DFT results

SrTi2O5 (space group C2)
functional: DFT-r2SCAN
volume: 11.7 Å³/atom
measured: SrTi2O5 (Cmm2): volume = 24.65 Å³/atom (diffraction)